compound  symmetry  system  method  remark  result  observed
HfTiN2BrCl  Pm  -  r²SCAN+rVV10  doubtful: it includes the strain energy of another functional's geometry  ΔH_f -1.98 eV per atom  -
epsilon-InSe  -  2D slab, 3-layer stack  hybrid DFT (HSE06)  -  calculated band-gap energy 1.47 eV  InSe (P-6m2): optical gap 1.9 eV (film, 2 layers, 300 K, photoluminescence)
ilmenite-type ZnSiO3  R-3  -  SevenNet-0 (machine-learned potential)  -  V/N 9.4 A^3/atom  ZnSiO3 (C2/c): volume 11.05 Å³/atom (diffraction)
MoSSe  Cm  2D slab, 1 layer thick  PBE+D3(BJ)  -  energy of cleavage 0.54 J m-2  -
CrGe2Se3  Immm  -  DFT (r2SCAN)  -  a 3.902 Å; length of lattice vector b 5.530 Å; cell parameter along the c axis 11.70 Å; ρ_calc 5.713 g/cc; average nearest-neighbor distance ⟨d_NN⟩ 2.713 Å; average distance from Se to its 6 nearest neighbors 2.762 Å  -
Sr3ZrTi2O9  P-3  Bi-on-Ti substitution, on 1 of 6 sublattice sites  DFT-PBEsol  doubtful  substitution energy E_sub 8.37 eV  -
beta-Sn  -  (110) facet, slab thickness = 6.2 Å  DFT (LDA)  doubtful: it includes the strain energy of another functional's geometry  surface energy σ 0.81 J m-2  Sn (I41/amd): mean surface energy 0.685 J/m² (in Sn vapour, wire stretching)
Al4P2AsSb  Cm  (010) facet, slab thickness = 8.1 Å  DFT-PBEsol  doubtful: it includes the strain energy of another functional's geometry  surface energy σ 0.73 J m-2  -
PbZnO2  P4mm  sheet, 2 layers  r²SCAN+rVV10  -  average nearest-neighbor distance ⟨d_NN⟩ 2.079 Å; thickness d from the bottommost to the topmost atom 6.009 Å; mean layer spacing 4.385 Å  -
Cs2TeCl6  Fm-3m  (111) facet, slab thickness = 17.4 Å  rSCAN  -  calculated minimum direct band gap 2.781 eV  -
ordered Sn0.25Ge0.75  C2/m  -  DFT-PBEsol  -  a 13.82 Å; length of lattice vector b 4.174 Å; cell parameter along the c axis 7.244 Å; ρ_calc 5.429 g/cc; average nearest-neighbor distance ⟨d_NN⟩ 2.507 Å; angle between the a and c axes of the conventional cell 99.84 degrees  -
MgAgAs-type LuAuSn  -  (110) facet, slab thickness = 7.1 Å  vdW-DF-C09  doubtful: it includes the strain energy of another functional's geometry  surface energy σ 1.64 J m-2  -